First-principles data

ZrAuCuZn [F-43m] | WC | average volume per atom 16 Å^3/atom
monoclinic indium(III) sulfide [Cm] | HSE06+D3(BJ) | average volume per atom 22 Å^3/atom [expt.: In2S3 (R-3c): volume 21.83 Å³/atom (diffraction)]
rock-salt YN [Fm-3m], -1.5% uniaxial strain along [001] | r2SCAN | average volume per atom 15 Å^3/atom [expt.: unstrained YN (Fm-3m): volume 14.50 Å³/atom (diffraction)]
rhombohedral RbCd2BO3Br2 [R32] | PBEsol | average volume per atom 27 Å^3/atom
CsLi2Br3 [P-4m2] | LAK | average volume per atom 30 Å^3/atom
YSc3In2N6 [P2/m] | PBEsol | average volume per atom 12 Å^3/atom
4H-tin disulfide | r2SCAN+rVV10 | average volume per atom 23 Å^3/atom
orthorhombic Cd3Se2Te [Imm2] | HSE06 | average volume per atom 31 Å^3/atom
B2Al2NAsP2 [C2] | PBEsol | average volume per atom 14 Å^3/atom
Ca2PdO4 [Cmmm] | SevenNet-l3i5 (machine-learned potential) | average volume per atom 15 Å^3/atom
tetragonal TaCu2Al [P4/mmm] | r2SCAN+rVV10 | average volume per atom 14 Å^3/atom
Cd5SnS4Se2 [P-3m1] | SOGGA | average volume per atom 21 Å^3/atom
HfSe3 [P21/m], +0.75% uniaxial strain along [010] | rVV10 | average volume per atom 25 Å^3/atom
trigonal TaWN2 [P31m] | PBEsol | average volume per atom 11 Å^3/atom
monoclinic Pb2SeTe [C2/m] | PET-OMAD-S (machine-learned potential) | average volume per atom 31 Å^3/atom
CuAu-ordered copper indium diselenide, -3% biaxial strain in the (001) plane | PET-OMAD-S+D3(BJ) (machine-learned potential) | average volume per atom 23 Å^3/atom [expt.: unstrained CuInSe2 (I-42d): volume 24.24 Å³/atom (diffraction)]
orthorhombic Pt4AgTiCu4 [Pmmm] | MACE-MPA-0 (machine-learned potential) | average volume per atom 14 Å^3/atom
orthorhombic Au3Zn2Al [Cmmm] | PET-OMAD-S (machine-learned potential) | average volume per atom 16 Å^3/atom
trigonal Zr2SSe2Te [P3m1] | r2SCAN+rVV10 | average volume per atom 26 Å^3/atom
Sc2Zr2BiSb [I4mm] | r2SCAN+rVV10 | average volume per atom 23 Å^3/atom
rhombohedral Li2CdSnBr6 [R3], -0.75% biaxial strain in the (10-10) plane | PBEsol | average volume per atom 27 Å^3/atom
tetragonal BaPt2Cu2 [I4/mmm] | HSE06 | average volume per atom 20 Å^3/atom
orthorhombic Cr2InB2 [Cmmm] | HSE06 | average volume per atom 11 Å^3/atom
cubic TiRuNiAl [F-43m] | r2SCAN | average volume per atom 13 Å^3/atom
rhombohedral Sr2AgSb [R-3m] | MACE-MPA-0 (machine-learned potential) | average volume per atom 32 Å^3/atom
PbCaO2 [Pnma], at 8 GPa | r2SCAN+SOC | average volume per atom 16 Å^3/atom
orthorhombic Ca4Ru3IrGa2Si2 [Fmm2] | r2SCAN | average volume per atom 21 Å^3/atom
monoclinic yttrium niobate [P2/c], +1.2% uniaxial strain along [100] | PBEsol | average volume per atom 12 Å^3/atom [expt.: unstrained YNbO4 (C2/c): volume 12.36 Å³/atom (diffraction)]
tetragonal PbMgSSe [P-4m2] | PET-OMAD-S (machine-learned potential) | average volume per atom 30 Å^3/atom
triclinic CdGaAlSSe3 [P1] | HSE12 | average volume per atom 25 Å^3/atom
ZrTi4MoN6 [P3m1] | PBEsol | average volume per atom 10 Å^3/atom
monoclinic Ti3TaSe6Te2 [P2/m] | rVV10 | average volume per atom 24 Å^3/atom